Computed values

| Compound | Symmetry | Theory | Remark | Volume [Å³ per atom] | measured |
|---|---|---|---|---|---|
| Zn$_3$BeSeS$_3$ | R3m | GGA-PBEsol | - | 18.6 | - |
| PdCoIn4 | P4/mmm | PET-OMat-S (machine-learned potential) | - | 21.2 | - |
| Ge3Te4 | C2/m | GGA-PBEsol | - | 27.0 | - |
| LiScI4 | C2/m | LDA | - | 31.2 | - |
| KInBr3 | R3 | PET-OMAD-S+D3(BJ) (machine-learned potential) | - | 33.2 | - |
| titanium(IV) sulfide | R3m | r2SCAN+D3(BJ) | - | 19.1 | TiS2 (C2/m): volume 39.12 Å³/atom (diffraction) |
| Ti2MoC2N | Imm2 | TM | - | 10.0 | - |
| BiLaO$_2$Te | I4mm | r²SCAN | - | 21.3 | - |
| Cs$_2$Sb$_2$Al$_2$O$_7$ | P$\bar{3}$m1 | HSE | - | 19.9 | - |
| MnIn$_3$Zn$_2$S$_8$ | R$\bar{3}$m | PET-OMat-S (machine-learned potential) | - | 21.2 | - |
| triclinic In3TeSeS2 | P-1, no. 2 | GGA-PBEsol | - | 24.5 | - |
| WSSe | P-6m2 | rev-vdW-DF2 | - | 19.2 | - |
| Al$_{10}$Co$_4$TiTa | C2/m | r2SCAN+rVV10 | - | 13.8 | - |
| SnWTaHf | Pm | GGA-PBEsol | - | 18.9 | - |
| AuIrHf$_4$ | P4/mmm | SevenNet-0 (machine-learned potential) | - | 19.7 | - |
| AlAu$_8$ | I4/mmm | GGA-PBEsol | - | 16.8 | - |
| Rb2KCu3P2 | R-3m | r²SCAN | - | 25.2 | - |
| cadmium metasilicate | R$\bar{3}$ | r²SCAN | - | 10.4 | CdSiO3 (P21/c): volume 12.62 Å³/atom (293 K, diffraction) |
| trirutile VTa$_2$O$_6$ | - | r2SCAN+rVV10 | not the ground state | 11.4 | volume 11.05 Å³/atom (diffraction) |
| VWSn | I4/mmm | r²SCAN | - | 17.9 | - |
| IrMn$_5$ | P$\bar{6}$2m | MACE-MPA-0 (machine-learned potential) | - | 11.6 | - |
| Cr8Rh | I4/mmm | PET-OMat-S (machine-learned potential) | - | 12.0 | - |
| aluminium niobate | C2/c | GGA-PBEsol | - | 9.4 | - |
| Zr2Ge | I4/mcm | r²SCAN | - | 20.0 | - |
| ZnIn$_2$N | Cmcm | PET-MAD-S 1.6 (machine-learned potential) | - | 16.8 | - |
| La$_6$As$_3$BiSb$_2$ | C2/m | GGA-PBEsol | - | 31.4 | - |
| Nb$_2$Te | P4/nmm | r2SCAN+D3(BJ)-ATM | - | 21.6 | - |
| Ag$_{10}$Te$_4$SeS | C2 | GGA-PBEsol | - | 24.2 | - |
| AuCuNi$_8$ | C2/m | r²SCAN | - | 11.4 | - |
| Ag$_8$Sc | I4/mmm | PET-OMat-S (machine-learned potential) | - | 18.2 | - |
| SnAlZn$_2$Ba | I4mm | GGA-PBEsol | - | 23.3 | - |
| BiRaO$_2$I | Cmcm | PET-MAD-S 1.6 (machine-learned potential) | - | 27.3 | - |